crystal, space group, case, functional, result, experiment
Ga2AlP2As, I-4m2, -, revTPSS, theoretical E_gap 1.42 eV, -
LiBaF3, Pm-3m, -, GGA-PBEsol, a 3.970 Å; mass density 5.343 g/cm³; mean nearest-neighbour distance 2.149 Å, "a = 3.995 Å, density 5.2 g/cm³"
Ti, P6/mmm, uniaxially strained by -1% along [1-100], r²SCAN, electronic density of states near the Fermi level (within about 0.2 eV) 0.795 states/eV per atom; average v_F 2.253 10⁵ m/s; direction-averaged Drude plasma frequency 2.807 eV; directionally averaged resistivity–mean free path product 18.57 10⁻¹⁶ Ω m²; elastic strain energy 0.976 meV/atom; longitudinal stress in uniaxial tension (+) or compression (−) -1.756 GPa, unstrained Ti (P63/mmc): plasma energy 2.52 eV (Drude fit by eye to infrared optical constants)
PdAgSnSb, P3m1, -, GGA-PBE, electronic density of states near the Fermi level (within about 0.2 eV) 0.418 states/eV per atom; average v_F 8.196 10⁵ m/s, -
HfPtSi, F-43m, -, PET-OMat-S (machine-learned potential), atomic volume 18.8 Å³ per atom, HfPtSi (Pnma): volume 15.91 Å³/atom (diffraction)
L12 ScGa3, Pm-3m, -2.25% biaxial strain in the (111) plane, PET-OMAD-S (machine-learned potential), elastic strain energy 7.741 meV/atom; half-trace of the in-plane stress tensor (compression negative) -3.701 GPa, -
zinc-blende GaAs, F-43m, -, GGA-PBEsol, incompressibility 70 GPa, bulk modulus 75.4 GPa (zincblende)
beta-cristobalite SiO2, I-42d, P = 8 GPa, r²SCAN, a 4.368 Å; mass density 2.836 g/cm³; mean nearest-neighbour distance 1.610 Å; shortest center-to-vertex distance in the O coordination polyhedron 1.610 Å; maximum distance from O to its first-shell neighbors 1.610 Å; relative volume change -21.98 %, "SiO2 (hexagonal) at ambient pressure: density 2650 kg/m³, or 2.65 g/cm³ (298 K); SiO2 (β-cristobalite, I-42d) at ambient pressure: a = 5.07, c = 7.17 Å"
ordered AlP0.5As0.5, P3m1, -2.4% isotropic strain within the (11-20) plane, HSE06, theoretical E_gap 1.89 eV, -
BPS4, I-4, -, GGA-PBEsol, mass density 2.543 g/cm³; mean nearest-neighbour distance 1.946 Å; a 5.283 Å; cell length c 7.956 Å; S-site bond length averaged over the 2 nearest neighbours 1.996 Å, "BPS4 (α, orthorhombic, I222): density 1.98 g/cm³ (experimental, not X-ray)"
L12 ScPt3, Pm-3m, -, WC, electronic density of states near the Fermi level (within about 0.2 eV) 0.667 states/eV per atom, -
CaCd2P2, P-3m1, -, GGA-PBE, theoretical minimum direct energy gap 0.961 eV, "band gap 1.58 eV (powder, photoluminescence)"
cubic CdTe, -, uniaxially strained by -3% along [001], PBE0@PBE, theoretical E_gap 2.09 eV, unstrained CdTe (F-43m): band gap 1.56 eV (bulk)
Ti3AlC, Pm-3m, -, PET-OMAD-S (machine-learned potential), E_f -0.64 eV per atom, -
Ga2AlN3, I-4m2, -, HSE06, theoretical E_gap 3.77 eV, "Ga2AlN3 (alloy, P63mc): band gap 4.09 eV (film, photoluminescence peak)"
LiPN2, I-42d, -, PBE0@PBE, theoretical minimum direct energy gap 6.675 eV, -